Simulation summary

## Hf2AlB6 (hafnium aluminum boride) (P6/mmm), (10-10) surface, 4.6 Å thick film
r2SCAN+SOC results
remark: doubtful: it includes the strain energy of another functional's geometry
surface energy per unit area: 3.4 J/m^2

## rutile MgF2 (P42/mnm), (101) surface, 12.8 Å film
HSE results
calculated minimum direct band gap: 8.264 eV
observed: bulk MgF2 (P42/mnm): band gap = 12.4 eV (reflectance)

## Pu3Si2 (plutonium silicide) (P4/mbm), Ga on the Si site (GaSi), substituted fraction x = 1/12
GGA-PBEsol results
unit-cell edge length a: 7.352 Å
c lattice constant: 4.011 Å
mean separation between the doped site and its nearest neighbour (NN): 2.442 Å
ΔV_atom/V_atom: 0.568 %

## Ba2MgPd4Sb3 (barium magnesium palladium antimonide) (P-4m2)
GGA-PBEsol results
mean density of states in a window of roughly ±0.4 eV centred on EF: 0.447 states/eV per atom

## La3BiSe2 (lanthanum bismuth selenide) (P-3m1), (10-10) surface, 11.4 Å thick film
LDA results
work function Φ: 3.3 eV

## NbNO (I41md)
r²SCAN results
remark: doubtful: two programs disagree under PBEsol
elastic constant C11: 436.1 GPa
Poisson's ratio from the Hill-averaged bulk and shear moduli: 0.354
polycrystalline longitudinal elastic wave velocity vl: 7.399 km s⁻¹

## Ti4Co7Ge6 (titanium cobalt germanide) (Im-3m), Zr on the Ti site (ZrTi), substituted fraction x = 1/8
GGA-PBEsol results
substitutional energy: -0.3 eV

## HfSnS2Te2 (P2/m), 2D sheet, number of layers: 1
rev-vdW-DF2 results
mean density of states in a window of roughly ±0.2 eV centred on EF: 0.152 states/eV per atom